Calculated properties

Crystal	Symmetry	System	experiment	Method	Volume [Å³ per atom]
SnO2	P3221, No. 154	-	SnO2 (P42/mnm): volume = 11.92 Å³/atom (diffraction)	GGA-PBE	18
Mn3Sn	P63/mmc	+0.5% biaxial strain in the (0001) plane	-	MACE-MPA-0 (machine-learned potential)	14